{"formula": "calcium titanium ruthenium oxide (Ca₂TiRuO₆)", "sg": "I4/m", "case": "in the Sr₂TiRuO₆ lattice", "xc": "PBE+rVV10L", "density of states N(E) averaged over approximately E_F ± 0.2 eV [states/eV per atom]": 0.260, "spin polarisation in the vicinity of the Fermi level [%]": -95.13, "largest single-site spin moment (m_max) [Bohr magnetons]": 1.401}
{"formula": "lanthanum titanium scandium oxide (La₂TiScO₆)", "sg": "R-3", "xc": "SevenNet-l3i5 (machine-learned potential)", "atomic volume [Å³ per atom]": 13.0}
{"formula": "ZrSnGe₂O₈", "sg": "Cmmm", "xc": "SCAN", "average electron effective mass [mₑ]": 0.32}
{"formula": "PtPdGeSi", "sg": "Pm", "case": "[100] axis strained uniaxially by -2%", "xc": "PET-OMat-S (machine-learned potential)", "atomic volume [Å³ per atom]": 15.9}
{"formula": "Sn3MgO4", "sg": "Amm2", "xc": "DFT (LDA)", "theoretical electronic band gap [eV]": 0.86}
{"formula": "Li₅SbO", "sg": "F-43m", "case": "in the Li₅BiO lattice", "xc": "PBE0@PBE", "theoretical lowest direct bandgap [eV]": 1.938}
{"formula": "lithium magnesium cadmium oxide (LiMg₂Cd₃O₈)", "sg": "R3m", "xc": "SevenNet-0 (machine-learned potential)", "stiffness matrix element C44 [GPa]": 21.86, "ν_VRH": 0.363, "v_L (polycrystal) [km/s]": 4.896, "transverse elastic wave velocity in the polycrystal [km/s]": 2.270, "Debye temperature (elastic) [K]": 322.5}
{"formula": "marcasite-type RuP2", "sg": "Pnnm", "case": "+2% uniaxial strain along [100]", "xc": "TPSS", "average electron effective mass [mₑ]": 0.63}
{"formula": "Zr₂TaNbS₄Se₄", "case": "2D slab, under an in-plane biaxial strain of -0.75%", "xc": "rev-vdW-DF2", "remark": "doubtful", "work function φ [eV]": 5.50}
{"formula": "lead calcium ruthenium oxide (PbCaRu₂O₆)", "sg": "I-42m", "xc": "SCAN", "net magnetic moment μ [Bohr magnetons per atom]": 0.36}
{"formula": "Cd₂SiMoO₇", "sg": "Cm", "xc": "DFT-PBEsol", "static dielectric constant ε_0": 10.8}
{"formula": "cubic calcium hafnium oxide", "xc": "DFT-PBE", "remark": "doubtful", "hole effective mass (harmonic mean over directions) [mₑ]": 1.306}
{"formula": "K2PtSi2", "sg": "P-3m1", "xc": "DFT-HSE06", "remark": "doubtful: the step to a band edge, which was taken from another method's bands, may not hold here", "theoretical lowest direct bandgap [eV]": 0.281}
{"formula": "ordered Sn₁.₂₅Si₀.₇₅C", "sg": "Pm", "case": "in the Ge₅Si₃C₄ lattice", "xc": "DFT (LDA)", "density of states N(E) averaged over approximately E_F ± 0.4 eV [states/eV per atom]": 0.101}
{"formula": "GeBiSbSe₄", "sg": "I-4m2", "xc": "vdW-DF-cx", "heat of formation [eV/atom]": -0.21}
{"formula": "cubic perovskite magnesium metatitanate", "xc": "SevenNet-l3i5+D3(BJ) (machine-learned potential)", "v_L (polycrystal) [km/s]": 9.194, "transverse elastic wave velocity in the polycrystal [km/s]": 4.888, "Debye temperature (elastic) [K]": 728.1, "measured": "MgTiO3 (R-3): Debye temperature 687 K (from elastic constants, from the density and sound velocities measured by Liebermann); MgTiO3 (ilmenite structure, R-3): longitudinal speed of sound 8.38 km/s (polycrystal), transverse speed of sound 4.49 km/s (polycrystal)"}
{"formula": "HfMoN2", "sg": "P-6m2", "case": "+1.5% biaxial strain in the (11-20) plane", "xc": "DFT-PBEsol", "density of states N(E) averaged over approximately E_F ± 0.2 eV [states/eV per atom]": 0.601, "energy relative to the unstrained structure [meV per atom]": 7.109, "average in-plane stress (tensile positive) [GPa]": 7.461}
{"formula": "Eu-Zn-Ga-Pb compound Eu₂ZnGa₆Pb₄", "sg": "I4/mmm", "xc": "PBE+U", "heat of formation [eV/atom]": -0.22}
{"formula": "calcium lead hafnium oxide (CaPbHf₂O₆)", "sg": "P4/mmm", "xc": "DFT-PBE", "remark": "doubtful", "heat of formation [eV/atom]": -2.91}
{"formula": "GePb₄", "sg": "R-3m", "xc": "DFT-PBEsol", "ρ_calc [g/cm³]": 8.032, "mean NN distance [Å]": 2.838, "lattice constant a [Å]": 4.693, "c [Å]": 58.63, "average of the 4 shortest interatomic distances from the Pb site [Å]": 2.921}
{"formula": "hexagonal lanthanum oxysulphide", "xc": "MACE-MPA-0 (machine-learned potential)", "atomic volume [Å³ per atom]": 19.9, "measured": "volume 19.70 Å³/atom (diffraction)"}
{"formula": "Pd-Ni compound PdNi", "sg": "P-6m2", "case": "-0.75% equibiaxial strain in (10-10)", "xc": "DFT-PBE", "density of states N(E) averaged over approximately E_F ± 0.2 eV [states/eV per atom]": 1.981, "avg. Fermi velocity v_F [10⁵ m/s]": 1.967, "spin polarisation in the vicinity of the Fermi level [%]": -83.43, "largest single-site spin moment (m_max) [Bohr magnetons]": 0.887, "energy relative to the unstrained structure [meV per atom]": 1.093, "average in-plane stress (tensile positive) [GPa]": -1.861}
{"formula": "ordered In₀.₅Ga₀.₅Te", "sg": "I222", "case": "+2.4% equibiaxial strain in (001)", "xc": "DFT-PBEsol", "lattice constant a [Å]": 6.993, "lattice parameter b [Å]": 8.301, "c [Å]": 8.005, "ρ_calc [g/cm³]": 6.286, "mean NN distance [Å]": 2.877, "shortest In nearest-neighbour distance [Å]": 2.822}
{"formula": "hafnium tin selenide (HfSnSe₄)", "sg": "P-4m2", "case": "external pressure of 0.5 GPa", "xc": "DFT-PBE", "atomic volume [Å³ per atom]": 25.6}
{"formula": "Al₄PAs₂Sb", "sg": "I-42m", "xc": "PET-OMAD-S (machine-learned potential)", "compression modulus [GPa]": 66}
{"formula": "gallium aluminum nitride (Ga₂AlN₃)", "sg": "Cmc2₁", "case": "(001) biaxial strain, ε_∥ = -2.4%, ε_⊥ = 0", "xc": "GLLB-SC", "hole effective mass (harmonic mean over directions) [mₑ]": 0.754}
{"formula": "Pd₃Ni₃GeSi₂", "sg": "P-6", "xc": "WC", "density of states N(E) averaged over approximately E_F ± 0.2 eV [states/eV per atom]": 0.254}
{"formula": "cesium nickel trichloride", "sg": "R-3m", "xc": "DFT-PBEsol", "largest single-site spin moment (m_max) [Bohr magnetons]": 1.382, "measured": "CsNiCl3 (P63/mmc): ordered moment 0.9 μB (for Ni, neutron diffraction)"}
{"formula": "ordered GaP₀.₂₅As₀.₇₅", "sg": "Amm2", "case": "+3% equibiaxial strain in (001)", "xc": "DFT-r2SCAN", "hole effective mass (harmonic mean over directions) [mₑ]": 0.114, "energy relative to the unstrained structure [meV per atom]": 15.18, "average in-plane stress (tensile positive) [GPa]": 3.531}
{"formula": "magnesia", "xc": "DFT-r2SCAN", "remark": "without LO-TO splitting", "top zone-centre optical mode [1/cm]": 399, "measured": "highest zone-centre phonon 401 cm⁻¹ (rocksalt, powder, IR absorption)"}
{"formula": "Ag-Pd-Sn compound Ag₅PdSn₂", "sg": "Pmm2", "xc": "vdW-DF", "heat of formation [eV/atom]": -0.04}
{"formula": "ordered PbSe₀.₂Te₀.₈", "sg": "R-3m", "case": "[11-20] axis strained uniaxially by -3%", "xc": "DFT (LDA)", "energy relative to the unstrained structure [meV per atom]": 5.239, "σ (uniaxial, tension positive) [GPa]": -1.800}